DFT results

We ran DFT-r2SCAN on Pt8B2P (C2/m, No. 12) and found that its Fermi-level density of states g(E_F) in the presence of SOC is 0.42 per eV per atom and its cohesive energy with SOC is 5.40 eV per atom. We ran r2SCAN+rVV10 on C26H26Cu2N8O8 (P-1, No. 2) and found that its DOS effective mass m_d* of the conduction band is 13 m0, its effective density of states in the conduction band at 300 K is 1.1e+21 cm⁻³, its energy separation to the next conduction band of the same spin is 0.04 eV, its energy of the opposite-spin conduction band minimum above the CBM is 1.06 eV, its effective mass of holes is 5.2 m0 and its in-plane hole effective mass is 3.5 m0. When CrAsS (Pca21, No. 29) is calculated with DFT-r2SCAN, the electron m* (∥ c) is 0.92 m0, the m_e* along a is 1.2 m0 and the effective mass of electrons along the crystallographic b axis is 1.3 m0. We ran DFT-r2SCAN on ordered SrPd2As0.5P1.5 (P-4m2, No. 115) and found that its reflectance at 450 nm is 31 %, its reflectance at 550 nm is 59 %, its reflectance at 633 nm is 63 % and its reflectance at 650 nm is 65 %. We ran DFT-r2SCAN on Ra2AcIrO6 (R-3, No. 148) and found that its formation energy per atom is -2.4 eV per atom. When Y3Te2Se (C2/m) is calculated with r2SCAN+rVV10, the width of the hyperbolic region is 0.33 eV and the mean ε2 over 800–2500 nm (interband only, no Drude term) is 26. When Ca3RuN3 (Cmcm) is calculated with DFT-r2SCAN, the shortest Ru–N distance is 1.86 angstrom and the shortest Ca–N distance is 2.35 angstrom. When ZnNi2F6 (P42/mnm, No. 136) is calculated with r2SCAN+U, the average Bader charge of Zn is 1.53 e, the average Bader charge of Ni is 1.51 e and the average Bader charge of F is -0.76 e. When Co3Ir (I4/mmm, No. 139) is calculated with DFT-r2SCAN, the d(log moment)/d(log volume) is 0.41 and the K is 230 GPa. When gadolinium monosulfide (Fm-3m, No. 225) is calculated with DFT-r2SCAN, the K_0 is 94 GPa. When it is measured, the bulk modulus is 120 GPa. When CePtSb (F-43m) is calculated with r2SCAN+rVV10, the total magnetic moment per atom is 0.3 μB/atom. When C10H10N2O3 (P21) is calculated with r2SCAN+rVV10 shifted to the HSE06 gap, the direct absorption onset at α = 1 μm⁻¹ is 4.66 eV, the calculated absorption threshold measured from the band-gap energy is 0.02 eV, the direct absorption onset at α = 10 μm⁻¹ is 4.68 eV, the absorption coefficient at 589 nm from direct transitions is 0.00 per μm and the maximum theoretical PV efficiency for a 0.5-micrometer-thick absorber (direct absorption only) is 0.0 %. We ran DFT-r2SCAN on TlBiW2O8 (C2/c, No. 15) and found that its DOS effective mass m_d* of the conduction band is 1.9 m0, its effective density of states in the conduction band at 300 K is 6.4e+19 cm⁻³, its gap to the next-higher conduction band is 0.23 eV, its effective mass of holes is 1.4 m0, its density of states effective mass of holes is 2.6 m0 and its effective density of states for holes at T = 300 K is 1.1e+20 cm⁻³. We ran DFT-r2SCAN on YbPtO3 (Cmcm, No. 63) and found that its absolute local spin moment on Yb including SOC is 0.43 μB and its absolute local spin moment on Pt including SOC is 0.24 μB. When C14H14CuN2O6 (P-1, No. 2) is calculated with r2SCAN+rVV10, the volume is 10 Å^3/atom. We ran DFT-r2SCAN on TaRh2Cu (P4/mmm, No. 123) and found that its single-crystal elastic constant C11 is 360 GPa, its single-crystal elastic constant C12 is 164 GPa, its single-crystal elastic constant C13 is 214 GPa, its single-crystal elastic constant C33 is 361 GPa, its single-crystal elastic constant C44 is 142 GPa and its single-crystal elastic constant C66 is 139 GPa. When KLiCuBr3 (C2/m, No. 12) is calculated with r2SCAN+rVV10, the hole effective mass along the b axis is 9.6 m0, the hole mass 2° off the c-axis is 9.8 m0 and the effective mass of holes at 2° to the bc-plane normal is 31 m0. We ran DFT-r2SCAN on FeNi3 (C2/m, No. 12) and found that its unscreened Drude plasma frequency ħω_p is 6.66 eV, its minimum unscreened plasma energy over polarizations is 6.15 eV, its ħω of the lowest plasmon is 11.66 eV, its negative of the ratio of the real to the imaginary part of the permittivity at 633 nm is 0.29, its solar absorptance of an opaque sample is 31 % and its luminous transmittance T_lum for a 10 nm thin film is 17 %. We ran DFT-r2SCAN on BaMg2Ir2 (I4/mmm, No. 139) and found that its unscreened plasma frequency is 1.54 eV, its rms Fermi velocity ⟨v_F²⟩^(1/2) is 3.83 ×10⁵ m/s, its interconnect figure of merit ρλ is 91.5 ×10⁻¹⁶ Ω m², its minimum unscreened plasma frequency is 1.04 eV, its max. plasma freq. is 2.24 eV and its electrical resistivity times electron mean free path (ρ·λ) for transport along the best axis is 44.9 ×10⁻¹⁶ Ω m². We ran r2SCAN+rVV10 shifted to the HSE06 gap on HgGa2Cl8 (C2/m) and found that its direct absorption onset at α = 1 μm⁻¹ is 4.17 eV, its calculated absorption threshold measured from the band-gap energy is 0.15 eV, its direct absorption onset at α = 10 μm⁻¹ is 4.60 eV, its absorption coefficient at 589 nm from direct transitions is 0.00 per μm and its maximum theoretical PV efficiency for a 0.5-micrometer-thick absorber (direct absorption only) is 0.0 %. When BaCu2HfS4 (I222) is calculated with r2SCAN+SOC, the spin splitting ΔE_VB is 0.00 meV, the valence-band linear Rashba/Dresselhaus spin-splitting coefficient is 0.09 eV Å and the conduction-band spin splitting Δ_c is 80 meV. We ran r2SCAN+U+rVV10 on MoOF (C2/m, No. 12) and found that its shortest Mo–O distance is 2.05 angstrom and its shortest Mo–F distance is 2.20 angstrom. When Fr2CuInCl6 (Fm-3m, No. 225) is calculated with DFT-r2SCAN, the r²SCAN bandgap excluding SOC is 0.08 eV. We ran DFT-HSE06 on LiBa2AlO4 (P21/m, No. 11) and found that its calculated lowest direct bandgap is 5.31 eV and its calculated energy gap including spin-orbit interaction is 5.20 eV. We ran r2SCAN shifted to the HSE06 gap on Li2MnAlS4 (P2/m, No. 10) and found that its calculated absorption threshold measured from the band-gap energy is 0.32 eV, its direct absorption onset at α = 10 μm⁻¹ is 0.99 eV, its absorption coefficient at 589 nm from direct transitions is 11 per μm and its maximum theoretical PV efficiency for a 0.5-micrometer-thick absorber (direct absorption only) is 17.5 %. When Y6RhS5 (C2/m, No. 12) is calculated with DFT-r2SCAN (remark: metallic, and in good metals electrons carry most of the heat), the electronic contribution to the thermal conductivity at 300 K (Wiedemann–Franz law) is 7.2 W/(m·K), the Pugh ratio (K/G) is 1.72, the longitudinal elastic wave velocity (v_l) is 5.46 km s⁻¹, the shear-wave speed c_s is 3.12 km s⁻¹, the average acoustic velocity is 3.47 km s⁻¹, the Debye temperature (Θ_D) is 370 K and the κ_min is 0.84 W/(m·K). When Y2CrO6 (I-42m, No. 121) is calculated with DFT-r2SCAN, the V_zz(Y) is -10.6 ×10²¹ V/m², the η_Q(Y) is 0.18, the V_zz(Cr) is -1.44 ×10²¹ V/m², the η_Q(Cr) is 0.00, the Cr quadrupolar coupling magnitude is 5.24 MHz and the position of the highest-frequency peak in the chromium NQR spectrum is 2.62 MHz. When Y6Zn2Bi (Immm, No. 71) is calculated with DFT-r2SCAN, the ρλ figure of merit along the worst transport axis is 74.1 ×10⁻¹⁶ Ω m². When PtCuAuZn (Pmmm) is calculated with DFT-r2SCAN, the unscreened Drude plasma frequency ħω_p is 6.08 eV, the minimum unscreened plasma energy over polarizations is 4.44 eV, the negative of the ratio of the real to the imaginary part of the permittivity at 633 nm is 0.41, the solar absorptance of an opaque sample is 34 %, the luminous transmittance T_lum for a 10 nm thin film is 24 % and the width of the hyperbolic region is 0.00 eV. When KInSe (Cmcm, No. 63) is calculated with r2SCAN+rVV10, the splitting of the top two valence bands is 1.69 eV. When LaNi6Ga6 (Immm, No. 71) is calculated with DFT-r2SCAN, the lightness in the CIE L*a*b* color space is 77, the a* is 3, the CIE 1976 b* coordinate is 4 and the chroma in the CIE L*a*b* colour space is 5. When SrAg2VS4 (I222, No. 23) is calculated with DFT-HSE06, the calculated band-gap energy is 0.0 eV.